{"compound": "HfTiN2", "space_group": "Pmmn", "system": "+1.5% biaxial strain in the (001) plane, other dimensions held", "method": "r2SCAN", "density of states within about 0.2 eV of the Fermi level [states/eV per atom]": 0.376}
{"compound": "Heusler ScPd2In", "space_group": "Fm-3m", "method": "PBE", "volume [Å³ per atom]": 17.9}
{"compound": "cubic perovskite PbGeO3", "method": "LDA", "volume [Å³ per atom]": 11.0, "experiment": "PbGeO3 (R-3): volume 17.08 Å³/atom (293 K, diffraction)"}
{"compound": "LiCuTa2O6", "space_group": "R3", "method": "PBEsol", "hole mass (harmonic mean over directions) [m_e]": 3.251}
{"compound": "trigonal Al6PAs3Sb2", "space_group": "P3m1", "system": "P = 4 GPa", "method": "optB88-vdW", "hole mass (harmonic mean over directions) [m_e]": 0.290}
{"compound": "rhombohedral Sn2Ge3Se3Te2", "space_group": "R3m", "system": "[010] axis strained uniaxially by +2.4%", "method": "PBEsol", "volume [Å³ per atom]": 25.6}
{"compound": "monoclinic YSc4N5", "space_group": "C2/m", "method": "LDA", "formation energy [eV per atom]": -2.49}
{"compound": "InS", "space_group": "I4/mcm", "method": "PBE", "calculated band gap [eV]": 0.00, "experiment": "InS (β, orthorhombic, Pnnm): band gap 2.07 eV (indirect)"}